First-principles data

Ge1 S1 Se1 Sn1 [R3m, no. 160] / DFT (LDA) / average volume per atom: 22.3 A^3/atom
TiCrC2 [R-3m] / PET-OMat-S (machine-learned potential) / average volume per atom: 9.3 A^3/atom
Ca1 Pd2 Si2 [I4/mmm, no. 139] / DFT (LDA) / average volume per atom: 16.7 A^3/atom
zinc-blende ZnTe, ε_biax = +1% in the (001) plane, all other strains zero / DFT-PBEsol / electron band mass: 0.08 m0 [measured: unstrained ZnTe (F-43m): electron mass 0.13 m_e]
Ba1 F3 Li1 [Pm-3m, no. 221], +3% uniaxial deformation along [001] / PET-OMat-S (machine-learned potential) / E(ε) − E(0): 3.240 meV/atom / uniaxial stress (tension positive): 2.598 GPa
Heusler ScPd2Sn [Fm-3m, no. 225] / revTPSS / electronic density of states near the Fermi level (within about 0.2 eV): 0.466 states/eV per atom / mean Fermi velocity ⟨v_F⟩: 5.055 10⁵ m/s
vacancy-ordered double perovskite Cs2SnCl6 / DFT-PBEsol / frequency of the lowest Γ-point optical mode (negative values denote imaginary frequencies): 46.31 1/cm
ReSTe [F-43m] / DFT (LDA) / average volume per atom: 20.7 A^3/atom [measured: volume 21.19 Å³/atom (diffraction)]
Hf1 N1 Nb1 [P3m1, no. 156] / DFT-r2SCAN / phonon resistivity ρ_ph perpendicular to c at T = 300 K: 39.93 uOhm cm / c-axis electron-phonon resistivity at 300 K: 25.38 uOhm cm / electron-phonon coupling strength λ: 0.241 / mean free path l_e of conduction electrons at 300 K: 10.03 nm
L12 LuAl3 / DFT-PBEsol / electronic density of states near the Fermi level (within about 0.2 eV): 0.321 states/eV per atom / mean Fermi velocity ⟨v_F⟩: 7.480 10⁵ m/s / shear modulus (VRH average): 69.77 GPa / E_VRH: 164.8 GPa / second-order elastic constant C11: 174.6 GPa / second-order elastic constant C12: 41.73 GPa
α′-Ag3In [Pm-3m, no. 221], P = 5 GPa / rev-vdW-DF2 (remark: doubtful) / electronic density of states near the Fermi level (within about 0.2 eV): 0.279 states/eV per atom
α-NaCoO2 / PET-OMat-S (machine-learned potential) / average volume per atom: 9.6 A^3/atom
Nb1 W2 [I4/mmm, no. 139] / PET-MAD-S 1.6 (machine-learned potential) / average volume per atom: 16.6 A^3/atom
GaBPSb [P3m1], +3% biaxial strain in the (0001) plane / DFT-PBEsol (remark: doubtful) / average in-plane stress (tensile positive): 6.082 GPa
NiCoSi2 [P4/mmm], on the lattice of RuCoSi2 / vdW-DF / electronic density of states near the Fermi level (within about 0.2 eV): 0.705 states/eV per atom / mean Fermi velocity ⟨v_F⟩: 3.524 10⁵ m/s
fluorite-type SrCl2 [Fm-3m] / PET-OMat-S (machine-learned potential) / Tr(κ_L)/3 at 300 K: 1.955 W/m·K / κ_l,avg (300 K, no isotope scattering): 1.964 W/m·K [measured: thermal conductivity 2.11 W/(m K) (ceramic, 300 K, hot-pressed, impure, corrected for 3 vol% TiO2 opacifier)]
Li3Sb [Fm-3m] / MACE-MPA-0 (machine-learned potential) / average volume per atom: 17.6 A^3/atom [measured: volume 17.75 Å³/atom (diffraction)]
Ba2 N2 Zn1 [I4/mmm, no. 139] / GLLB-SC (remark: doubtful) / hole effective mass m_h* harmonically averaged over directions: 0.959 m0
α-Ta2C, biaxial ε_∥ = -3.6%, (0001) plane / PET-MAD-S 1.6 (machine-learned potential) (remark: without LO-TO splitting) / highest optical phonon frequency at Γ: 647 1/cm
C2 Mo1 Ti1 V1 [R3m, no. 160] / DFT-r2SCAN / enthalpy of formation: -0.60 eV/atom
c-BP / HSE06@PBE / calculated band-gap energy: 1.97 eV [measured: band gap 2.1 eV]
InB2P2As [P3m1] / DFT-PBEsol / second-order elastic constant C33: 242.1 GPa / second-order elastic constant C44: 27.53 GPa / Poisson's ratio from the Hill-averaged bulk and shear moduli: 0.308 / Vickers hardness predicted by an empirical model: 6.299 GPa / speed of sound (longitudinal, polycrystalline): 5.665 km s⁻¹ / aggregate shear-wave velocity V_S: 2.981 km s⁻¹
Mg1 Se3 Zn2 [I-4m2, no. 119] / PET-OMat-S (machine-learned potential) / average volume per atom: 24.7 A^3/atom
wurtzite AlN, biaxial ε_∥ = -2%, (0001) plane / GW (G0W0 from PBE) / calculated direct band gap: 6.146 eV [measured: unstrained AlN (adamantine, P63mc): band gap 6.2 eV (300 K)]
Hf1 N2 Ti1 [P-6m2, no. 187], in the unit cell of HfZrN2 / DFT-PBEsol / ρλ along the c-axis: 8.979 10⁻¹⁶ Ω m²
HgMg2S3 [P3m1] / DFT-PBEsol / calculated direct band gap: 1.054 eV
rock-salt SrSe, P = 2 GPa / DFT-PBEsol / average volume per atom: 28.5 A^3/atom [measured: SrSe (Fm-3m) at ambient pressure: volume 30.23 Å³/atom (diffraction)]
C2 Hf1 Nb1 [P-6m2, no. 187] / DFT-PBEsol / electronic density of states near the Fermi level (within about 0.2 eV): 0.689 states/eV per atom / mean Fermi velocity ⟨v_F⟩: 3.078 10⁵ m/s / second-order elastic constant C11: 428.5 GPa / second-order elastic constant C12: 138.1 GPa / second-order elastic constant C13: 118.8 GPa / second-order elastic constant C33: 640.6 GPa
Ti2CSn MAX phase [P63/mmc, no. 194], -1% uniaxial deformation along [0001] / DFT (LDA) / average volume per atom: 14.2 A^3/atom
LuPtSb [F-43m], on the lattice of LuNiSb / HSE03 / calculated direct band gap: 1.669 eV
B4 ZnO, biaxial ε_∥ = +3.6%, (0001) plane / DFT-PBEsol / second-order elastic constant C13: 95.39 GPa / second-order elastic constant C33: 145.1 GPa / second-order elastic constant C44: 41.89 GPa / E(ε) − E(0): 17.90 meV/atom / average in-plane stress (tensile positive): 7.042 GPa / Poisson's ratio from the Hill-averaged bulk and shear moduli: 0.352 [measured: unstrained ZnO (P63mc): C13 105.1 GPa (single crystal, 300 K); unstrained ZnO (hexagonal, P63mc): Poisson's ratio 0.358 (polycrystal, 293 K); unstrained ZnO (zincite, P63mc): C33 210.9 GPa (single crystal, 298 K), C44 44.1 GPa (single crystal, 298 K)]
Ba1 Cl1 F1 [P4/nmm, no. 129], in the unit cell of SrFCl / DFT-PBEsol / hole effective mass m_h* harmonically averaged over directions: 1.123 m0